First-principles data

Cu2 Ga1 In1 S4 (I-4, tetragonal) (-1.5% isotropic strain within the (001) plane) was studied in GGA-PBE, where its average volume per atom equals 20.2 Å3/atom.
Within LDA (VWN), ZnO (F-43m) (-1.5% biaxial strain in the (111) plane) is found to have an electron band mass of 0.13 m_0. Measurements on unstrained ZnO (hexagonal (C6v), P63mc) find an electron mass of 0.28 m_e (single crystal).
C3 Ta1 W1 Zr1 (P-3m1, trigonal) (uniaxial strain ε = -0.8% along [1-100]) was studied in GGA-PBEsol, where its average lateral strain equals 0.209 %.
y-yttrium disilicate (uniaxial strain ε = +2% along [100]) was studied in GGA-PBEsol, where its distance from oxygen to the furthest atom in its first coordination sphere equals 1.693 angstrom and its average lateral strain equals -0.613 %.
Within vdW-DF-C09, B2 MgAg (-1.5% isotropic strain within the (111) plane) is found to have an average volume per atom of 17.3 Å3/atom. In experiments on unstrained MgAg (Pm-3m), the volume is 18.16 Å³/atom (diffraction).
Within GGA-PBEsol, Nb1 O6 Sr2 Ti1 (P4/mmm, tetragonal) (-1% isotropic strain within the (001) plane) is found to have an average volume per atom of 12.2 Å3/atom.
A15 trichromium silicide was studied in r²SCAN, where its formation energy per atom equals -0.15 eV atom⁻¹. In experiments on Cr3Si (Pm-3n), the formation enthalpy is -33.7 kcal/mol (cubic).
Within GGA-PBEsol, V2 W3 (C2/m, monoclinic) (uniaxial strain ε = +2.4% along [001]) (remark: doubtful) is found to have an E(ε) − E(0) of 5.533 meV/atom.
Ge1 N4 Si2 (P21/m, monoclinic) was studied in GGA-PBEsol, where its harmonic mean of the directional hole effective masses equals 1.115 m_0.
α′-Ag3In (+1.6% (111) biaxial strain, out-of-plane dimension fixed) was studied in GGA-PBE, where its lowest zone-centre optic mode frequency (negative when imaginary) equals 76.22 1/cm.
Within GGA-PBEsol, Ge2 O6 Ti1 Zr1 (I4mm, tetragonal) is found to have a theoretical density of 4.785 g cm⁻³, a ⟨d_NN⟩ of 1.945 angstrom, a lattice parameter a of 5.384 angstrom and an average nearest-neighbor distance at the 8-coordinate Ge site of 2.542 angstrom.
Al1 Ga7 P8 (P3m1, trigonal) was studied in GGA-PBE, where its theoretical minimum direct band gap equals 1.509 eV.